BaNiSn3 (I4mm, tetragonal) by r²SCAN => critical temperature for superconductivity with Coulomb parameter μ* = 0.10 0.15 K, critical temperature for superconductivity with Coulomb parameter μ* = 0.16 0.00 K
hexagonal nickel selenide (P63/mmc, hexagonal), at a temperature of 300 K by r²SCAN => heat-carrier mean free path (median) 9.1 nm, median group velocity of heat-carrying phonons 2.2 km/s, median lifetime of heat-carrying phonons 4.0 ps
BaSnS3 (Pnma), at 300 K by r²SCAN+rVV10 => heat-carrier mean free path (median) 34 nm, median group velocity of heat-carrying phonons 2.3 km/s, median lifetime of heat-carrying phonons 15 ps
Cu2Ga2Se3S (C2) by r²SCAN => percent a-axis strain at 1% volumetric strain 0.33, Δb/b (%) per 1% ΔV/V 0.33, percentage lattice strain Δc/c at 1% volume dilatation 0.34
MnSSeZn (R3m, rhombohedral), at a temperature of 300 K by r²SCAN => heat-carrier mean free path (median) 120 nm, median group velocity of heat-carrying phonons 2.3 km/s, median lifetime of heat-carrying phonons 52 ps
Ca2Ir2Si (C2/c, monoclinic) by HSE06 + SOC => Seebeck coefficient α without doping (third most conductive axis, T = 300 K) -8 uV/K, Seebeck coefficient α without doping (third most conductive axis, T = 600 K) -12 uV/K, Seebeck coefficient α without doping (third most conductive axis, T = 900 K) -13 uV/K
AgCoO2 (silver cobalt oxide) (P63/mmc, hexagonal) by r²SCAN+U => vibrational frequency with the highest IR intensity 593 cm^-1, highest infrared intensity among the vibrational modes 1187 km/mol, total IR intensity 1479 km/mol, max. polar LO freq. 711 cm^-1
orthorhombic palladium diselenide by r²SCAN+rVV10 (remark: without LO-TO splitting) => highest Γ-point phonon frequency 266 cm^-1 [experiment: highest zone-centre phonon 271.5 cm⁻¹ (orthorhombic puckered pentagonal layered, 300 K, Raman)]